trigonal ordered MoS₀.₂₅Te₁.₇₅ in P3m1, trigonal
functional: r²SCAN+rVV10
remark: without LO-TO splitting
top zone-centre optical mode: 376 1/cm

orthorhombic ordered Sn₀.₃Si₀.₇ in Imm2, orthorhombic
functional: DFT (PBEsol)
remark: without LO-TO splitting
top zone-centre optical mode: 464 1/cm

cubic MgZrPdCu in F4̄3m, cubic
functional: PET-OMat-S (machine-learned potential)
remark: without LO-TO splitting
top zone-centre optical mode: 256 1/cm

BiN2F5 in Immm, +1.2% shear strain between [010] and [100]
functional: r²SCAN+D3(BJ)
remark: doubtful: the differences between the cells may be largely numerical noise or rounding; without LO-TO splitting
top zone-centre optical mode: 2418 1/cm

monoclinic Hg₃SSeTe in Cm, monoclinic
functional: DFT (PBEsol)
remark: without LO-TO splitting
top zone-centre optical mode: 246 1/cm

hexagonal NaYO₂ in P6₃/mmc, hexagonal, -2% strain applied along the [112̄0] axis
functional: DFT (r2SCAN)
remark: without LO-TO splitting
top zone-centre optical mode: 542 1/cm

Ti4MoAl in P4/mmm
functional: PET-MAD-S 1.6 (machine-learned potential)
remark: without LO-TO splitting
top zone-centre optical mode: 311 1/cm

rhombohedral Ti₂PdTe₃Se₃ in R3, rhombohedral
functional: r²SCAN+rVV10
remark: without LO-TO splitting
top zone-centre optical mode: 286 1/cm

Mn₂AlB₂ MAB phase in Cmmm, orthorhombic, +2% uniaxial deformation along [100], cell otherwise fixed
functional: DFT (PBEsol)
remark: without LO-TO splitting
top zone-centre optical mode: 889 1/cm

orthorhombic NaLi₂Zr₃Rh₃Sn₃ in Imm2, orthorhombic, at 12 gigapascals
functional: DFT (r2SCAN)
remark: without LO-TO splitting
top zone-centre optical mode: 429 1/cm

tetragonal ordered LaRuGe₀.₅Si₀.₅ in P4mm, tetragonal, at 4 gigapascals
functional: PET-OMAD-S (machine-learned potential)
remark: without LO-TO splitting
top zone-centre optical mode: 350 1/cm

InGaSe2Te in Cm, -1.5% biaxial strain in the (001) plane
functional: rVV10
remark: without LO-TO splitting
top zone-centre optical mode: 273 1/cm

dehydroxylated pyrophyllite (Al₂Si₄O₁₁) in P1̄, triclinic
functional: SevenNet-l3i5+D3(BJ) (machine-learned potential)
remark: without LO-TO splitting
top zone-centre optical mode: 1104 1/cm

monoclinic In₃AlNAs₃ in Cm, monoclinic
functional: PET-OMat-S (machine-learned potential)
remark: without LO-TO splitting
top zone-centre optical mode: 449 1/cm

trigonal SrMoF₆ in P312, trigonal
functional: PET-OMat-S (machine-learned potential)
remark: without LO-TO splitting
top zone-centre optical mode: 585 1/cm

Sc3AlN4 in Cmmm
functional: DFT (PBEsol)
remark: without LO-TO splitting
top zone-centre optical mode: 692 1/cm

MgLaAu2Zn2 in P-3m1
functional: DFT (r2SCAN)
remark: without LO-TO splitting
top zone-centre optical mode: 215 1/cm

trigonal ordered GaTe₀.₇₅Se₀.₂₅ in P3m1, trigonal
functional: DFT (LDA)
remark: without LO-TO splitting
top zone-centre optical mode: 298 1/cm

α-Pt₂Si, +2% uniaxial deformation along [001], cell otherwise fixed
functional: DFT (PBEsol)
remark: without LO-TO splitting
top zone-centre optical mode: 326 1/cm

monoclinic PdS₆F₂ in C2/m, monoclinic
functional: r²SCAN+rVV10
remark: without LO-TO splitting
top zone-centre optical mode: 542 1/cm

orthorhombic Y₂Pt₂Au in Immm, orthorhombic
functional: DFT (PBEsol)
remark: without LO-TO splitting
top zone-centre optical mode: 193 1/cm

rhombohedral Ta₂AlC in R3̄m, rhombohedral
functional: DFT (PBEsol)
remark: without LO-TO splitting
top zone-centre optical mode: 702 1/cm

orthorhombic KNa₂AuS₂ in Pnnm, orthorhombic
functional: hybrid DFT (HSE06)
remark: without LO-TO splitting
top zone-centre optical mode: 372 1/cm

Ti₂AlN MAX phase
functional: MACE-MPA-0 (machine-learned potential)
remark: without LO-TO splitting
top zone-centre optical mode: 512 1/cm

tetragonal HfAgCu in P4/nmm, tetragonal
functional: DFT (PBEsol)
remark: without LO-TO splitting
top zone-centre optical mode: 192 1/cm

orthorhombic ordered In₀.₅Ga₀.₅P₀.₅As₀.₅ in Pmm2, orthorhombic
functional: DFT (PBEsol)
remark: without LO-TO splitting
top zone-centre optical mode: 318 1/cm

defect stannite ZnGa₂Se₄ in I4̄2m, tetragonal
functional: DFT (PBEsol)
remark: without LO-TO splitting
top zone-centre optical mode: 268 1/cm
experiment: ZnGa2Se4 (alloy, I-42m): highest zone-centre phonon = 260.4 cm⁻¹ (room-temperature Raman)

tetragonal Mn₂P in I4/mcm, tetragonal
functional: DFT (LDA)
remark: without LO-TO splitting
top zone-centre optical mode: 527 1/cm

tetragonal LaAgO in P4/nmm, tetragonal
functional: DFT (r2SCAN)
remark: without LO-TO splitting
top zone-centre optical mode: 439 1/cm

tetragonal Ni₂AuGa in P4/mmm, tetragonal, under biaxial strain of -2.4% in the (001) plane
functional: DFT (r2SCAN)
remark: without LO-TO splitting
top zone-centre optical mode: 247 1/cm

rhombohedral NaZnCl₃ in R3̄, rhombohedral
functional: DFT (r2SCAN)
remark: without LO-TO splitting
top zone-centre optical mode: 260 1/cm

ZnInAlS4 in I-4, +3% biaxial strain in the (100) plane
functional: DFT (r2SCAN)
remark: without LO-TO splitting
top zone-centre optical mode: 432 1/cm